First-principles data

Q: What does r2SCAN give for Pb2SSe [I41/amd]?
A: The atomic volume is 28.1 Å^3/atom.

Task: estimate the PBEsol result for Hf2ZrGa3 [Cmmm] (+2.25% biaxial (001) strain at constant perpendicular cell length) (remark: without LO-TO splitting).
Answer: highest-frequency Γ mode without LO–TO splitting 206 cm-1

Task: estimate the HSE06 result for Sr2Mg2CdAgSn4 [C222].
Answer: formation energy per atom -0.44 eV per atom

Q: What does HSE06 give for W2STe3 [P-3m1]?
A: The calculated lowest direct bandgap is 1.459 eV and the orientationally averaged effective hole mass (harmonic average) is 0.580 mₑ.

Task: estimate the PBEsol result for LaPdCu4 [Cmmm].
Answer: formation energy per atom -0.31 eV per atom

Q: What does LDA give for ZrTa2MoB4 [Pmm2]?
A: The calculated electronic band gap is 0.00 eV.

Task: estimate the HSE06 result for Cu3MoAs2 [P-4m2].
Answer: electronic DOS in a window of about ±0.2 eV centered on the Fermi energy 0.200 states/eV per atom, shear modulus (VRH average) 39.37 GPa, VRH Young's modulus 107.2 GPa, elastic stiffness coefficient c11 176.8 GPa, elastic stiffness coefficient c12 89.68 GPa and elastic stiffness coefficient c13 98.46 GPa

Q: What does PET-OMat-S (machine-learned potential) give for CaLaCu4 [Imm2]?
A: The lowest optical-branch frequency at the BZ center (negative for an imaginary mode) is 67.65 cm-1.

Task: estimate the PBEsol result for NiCuAl2 [P3m1].
Answer: (ρλ)_avg over directions 9.605 10⁻¹⁶ Ω m², resistivity–mean free path product in the basal plane 10.08 10⁻¹⁶ Ω m², ρ0 × λ (∥ c) 8.777 10⁻¹⁶ Ω m², polycrystalline Poisson's ratio ν (Hill average) 0.332, polycrystalline longitudinal sound velocity 5.784 km s⁻¹ and transverse acoustic velocity vT in polycrystalline form 2.902 km s⁻¹

Q: What does SCAN give for MnBi2O6 [P-31m] (remark: not the ground state)?
A: The electronic DOS in a window of about ±0.4 eV centered on the Fermi energy is 0.321 states/eV per atom, the near-EF spin polarization is -1.47 % and the maximum site-projected spin moment is 2.768 μB.

Task: estimate the HSE06 result for L10 CoPt [P4/mmm] (+2% uniaxial strain along [001], other dimensions held).
Answer: net magnetization 1.26 μ_B/atom
Experiment gives unstrained CoPt (P4/mmm) a net moment of 1.2 μB/atom.

Q: What does PET-MAD-S 1.6 (machine-learned potential) give for Cs2NaCdF6 [Fm-3m] (+3.6% equibiaxial strain in (001))?
A: The ΔE vs. the undeformed cell is 7.799 meV atom⁻¹ and the average in-plane stress (tensile positive) is 1.921 GPa.

Task: estimate the r2SCAN+D4 result for HgTe [P3221] (+3.6% shear strain between [11-20] and [0001]).
Answer: calculated electronic band gap 0.78 eV
Experiment gives unstrained HgTe (phase not stated) a band gap of 0.0 eV (zero-gap material).

Q: What does PBEsol give for Cr3Ga [Fm-3m]?
A: The net magnetization is 0.69 μ_B/atom.

Task: estimate the mBEEF result for SrPtAs [Fdd2].
Answer: atomic volume 23.1 Å^3/atom

Task: estimate the rVV10 result for NbPt2S3Se3 [P3m1].
Answer: elastic stiffness coefficient c33 38.87 GPa, elastic stiffness coefficient c44 19.88 GPa and polycrystalline Poisson's ratio ν (Hill average) 0.248

Task: estimate the HSE06 result for Mo3S2Te4 [P3m1].
Answer: calculated electronic band gap 0.00 eV

Task: estimate the PBEsol+SOC result for Mn2ReFeB4 [Pm].
Answer: net magnetization 0.73 μ_B/atom

Task: estimate the r2SCAN result for L12 MnZn3 [Pm-3m] (remark: not the ground state; without LO-TO splitting).
Answer: highest-frequency Γ mode without LO–TO splitting 228 cm-1

Q: What does HSE06 give for platinum digermanide [Pnnm]?
A: The atomic volume is 17.5 Å^3/atom.
In the lab, PtGe2 (Pnnm) shows a volume of 17.39 Å³/atom (diffraction).

Task: estimate the PBEsol result for LiNi7 [Fm-3m].
Answer: formation energy per atom -0.01 eV per atom

Task: estimate the PET-MAD-S 1.6 (machine-learned potential) result for Ag2AlAsS4 [P1] (+2.4% biaxial strain in the (001) plane).
Answer: ΔE vs. the undeformed cell 2.396 meV atom⁻¹ and average in-plane stress (tensile positive) 0.521 GPa

Task: estimate the PBEsol result for InGeGaTe3 [I4mm] (+2% biaxial strain in the (100) plane).
Answer: atomic volume 27.5 Å^3/atom

Task: estimate the SevenNet-0 (machine-learned potential) result for RuPd5 [P-62m].
Answer: lowest optical-branch frequency at the BZ center (negative for an imaginary mode) -52.90 cm-1

Task: estimate the MACE-MPA-0 (machine-learned potential) result for ScInZr2N4 [Cmmm].
Answer: shear modulus (VRH average) 104.1 GPa, VRH Young's modulus 265.6 GPa, polycrystalline Poisson's ratio ν (Hill average) 0.276, polycrystalline longitudinal sound velocity 7.046 km s⁻¹, transverse acoustic velocity vT in polycrystalline form 3.919 km s⁻¹ and θD^el 564.5 K

Task: estimate the PET-MAD-S 1.6 (machine-learned potential) result for Be2Cd2STe3 [Pmm2].
Answer: formation energy per atom -0.55 eV per atom

Q: What does DD-RSH-CAM give for Rb4ZnSb2 [R-3m] (on the lattice of K4ZnSb2)?
A: The calculated lowest direct bandgap is 2.136 eV.

Q: What does PBEsol give for Mg2ZrO4 [C2/m]?
A: The incompressibility is 136 GPa.

Q: What does PBEsol give for Sc2ZnGeN4 [I-4]?
A: The lowest optical-branch frequency at the BZ center (negative for an imaginary mode) is 172.0 cm-1, the average electronic part of the relative permittivity is 6.664, the zero-frequency electronic refractive index (directional average) is 2.582 and the birefringence n∥ − n⊥ relative to the optic axis is -0.006.

Task: estimate the vdW-DF3-opt1 result for Ba2Sr2Bi2O [I4/mmm].
Answer: θD^el 194.1 K

Task: estimate the TM result for RhPd5 [P4/mmm] (-3% equibiaxial strain in (100)).
Answer: atomic volume 14.2 Å^3/atom

Task: estimate the SOGGA result for SrRuIrGa2 [I-4m2].
Answer: atomic volume 18.5 Å^3/atom